Simulation summary

cubic Bi1 Ti1 in P213, no. 198 was studied in mBEEF, where its density of electronic states g(E) within roughly 0.2 eV on either side of the Fermi level equals 0.587 states/eV per atom. monoclinic Ag1 Ga1 Mg2 Se1 Te3 in Cm, no. 8 was studied in DFT (LDA) (remark: doubtful: it includes the strain energy of another functional's geometry), where its heat of formation equals -0.57 eV atom⁻¹. cubic niobium stannide was studied in WC, where its heat of formation equals -0.22 eV atom⁻¹. As measured, NbSn0.3333 (alloy, Pm-3n) has a formation enthalpy of -21.59 kJ/mol (298 K, Knudsen effusion mass spectrometry at high temperature). monoclinic Mo6 Ta2 W1 in C2/m, no. 12 (ε_[001] = -2%, uniaxial) was studied in EAM (force field), where its strain energy per atom equals 6.141 meV/atom and its uniaxial tensile stress (negative in compression) equals -6.097 GPa. triclinic ordered Hf0.125Ti0.875O2 in P1, no. 1 (ε_[001] = +1%, uniaxial) was studied in GFN1-xTB (tight binding), where its hole effective mass (harmonic mean over directions) equals 2.687 mₑ, its strain energy per atom equals 0.494 meV/atom and its uniaxial tensile stress (negative in compression) equals 1.651 GPa. Within DFT-r2SCAN, a two-dimensional (2D) nanosheet of CdI2 (cadmium(II) iodide) is found to have an in-plane ⟨Y2D⟩ of 24.35 N/m. Within DFT-r2SCAN, trigonal K2 N2 Ti1 in P-3m1, no. 164 ((0001) plane strained biaxially by +2.4%) is found to have a density of electronic states g(E) within roughly 0.2 eV on either side of the Fermi level of 0.486 states/eV per atom, a strain energy per atom of 11.58 meV/atom and a mean in-plane normal stress in the tension-positive convention of 4.030 GPa. Within DFT-PBEsol, monoclinic Au3 Ca2 Co1 in C2/m, no. 12 is found to have a heat of formation of -0.42 eV atom⁻¹. Within PET-OMAD-S (machine-learned potential), orthorhombic ordered HgS0.2Te0.8 in Imm2, no. 44 ((010) plane strained biaxially by +2%) is found to have a strain energy per atom of 5.238 meV/atom and a mean in-plane normal stress in the tension-positive convention of 1.268 GPa. Within G0W0+BSE, α-cristobalite SiO2 in P41212 is found to have a binding energy of the first direct exciton of 1.293 eV and a real part of the complex refractive index at 589 nm with excitonic effects of 1.482. Experimentally, SiO2 (P41212) has a refractive index of 1.484 (α-cristobalite, at 589.2 nm). Experimentally, SiO2 (α-quartz, P3121) has an exciton binding energy of 0.6 eV (single crystal, approximate, absorption edge minus first exciton peak). cubic Cs1 Ga1 O2 in Fd-3m, no. 227 was studied in DFT-r2SCAN, where its V/N equals 18.6 Å³/atom. orthorhombic Al2 Cu5 Ni1 in Pmmm, no. 47 was studied in PET-OMat-S (machine-learned potential), where its V/N equals 12.3 Å³/atom. orthorhombic Ca1 Pd1 Si3 in Cmmm, no. 65 was studied in DFT-PBEsol (remark: without LO-TO splitting), where its highest optical phonon frequency at Γ equals 479 cm^-1. cubic MgSc2S4 (magnesium scandium sulfide) in Fd-3m, no. 227 (ε_[001] = +1.5%, uniaxial) was studied in DFT-PBEsol, where its ε(0) equals 15.8. Within WC, tetragonal Cd4 S1 Se2 Te1 in P4/mmm, no. 123 (at 4.5 GPa) is found to have a density of electronic states g(E) within roughly 0.2 eV on either side of the Fermi level of 0.208 states/eV per atom. orthorhombic Al2 B2 Mn3 in Cmmm, no. 65 (opposite spins on successive (100) layers) was studied in DFT-HSE06, where its net magnetization equals 0.00 μB/atom. monoclinic C2H4O2SSe in Pc, no. 7 (ε_[010] = -1%, uniaxial) was studied in DD-PBE0, where its calculated bandgap equals 6.00 eV. monoclinic Co2 Pb3 Y3 in C2/m, no. 12 was studied in DFT-PBEsol, where its density of electronic states g(E) within roughly 0.2 eV on either side of the Fermi level equals 0.701 states/eV per atom. Within HSE12, tetragonal Ir1 Pd1 Si1 in P4/nmm, no. 129 is found to have a calculated bandgap of 0.00 eV. rhombohedral Cl6 K1 Na1 Sr2 in R3, no. 146 was studied in DFT-r2SCAN, where its me* equals 0.45 mₑ. Sn3N4 in Pnma was studied in DFT-r2SCAN (remark: without LO-TO splitting), where its highest optical phonon frequency at Γ equals 751 cm^-1. tetragonal Ga2 In1 in I4/mmm, no. 139 ((001) plane strained biaxially by +1%) was studied in DFT-r2SCAN, where its density of electronic states g(E) within roughly 0.2 eV on either side of the Fermi level equals 0.401 states/eV per atom and its ⟨vF⟩ equals 13.97 10⁵ m/s. C4F6 in R-3m was studied in r2SCAN+D3(BJ) (remark: doubtful), where its V/N equals 13.6 Å³/atom. Within GAM, tetragonal Co1 In8 Zr2 in P4/mmm, no. 123 is found to have a V/N of 22.2 Å³/atom. Within MS1, monoclinic Au3 In3 Ni4 in P2/m, no. 10 is found to have a heat of formation of -0.09 eV atom⁻¹. Within DFT-r2SCAN, tetragonal Ag1 Co2 Ta2 in P4/mbm, no. 127 is found to have a V/N of 14.6 Å³/atom. Within DFT-PBEsol, Sc6MoO12 in R-3 is found to have an elastic stiffness c13 of 115.6 GPa, an elastic stiffness c33 of 314.5 GPa, an elastic stiffness c44 of 93.12 GPa, a Poisson's ratio (Voigt–Reuss–Hill average) of 0.311, a longitudinal wave velocity of the polycrystalline aggregate of 7.941 km/s and a transverse sound velocity vt of the polycrystalline aggregate of 4.162 km/s. Within r2SCAN+D3(BJ), triclinic C14H14N4O4 in P-1, no. 2 (at 2 GPa) is found to have a lattice constant a of 4.541 Å, a b lattice parameter of 8.252 Å, a c of 8.523 Å, a mass density of 1.691 g/cc, a mean nearest-neighbor separation of 1.135 Å and a minimum distance from O to its nearest neighbors of 1.052 Å. Within DFT-HSE06, monoclinic Co3 Cu1 Pt3 in Cm, no. 8 (remark: doubtful: it includes the strain energy of another functional's geometry) is found to have a heat of formation of -0.29 eV atom⁻¹. Within DFT-PBEsol, trigonal Lu1 Sc1 Te2 in P-3m1, no. 164 is found to have a V/N of 25.3 Å³/atom. Within DFT-PBEsol, tetragonal Ga4 Ru2 Ta1 Ti1 in P4mm, no. 99 is found to have a calculated bandgap of 0.00 eV. orthorhombic Ba1 S4 Sn3 in Cmmm, no. 65 was studied in DFT-PBEsol, where its heat of formation equals -0.83 eV atom⁻¹.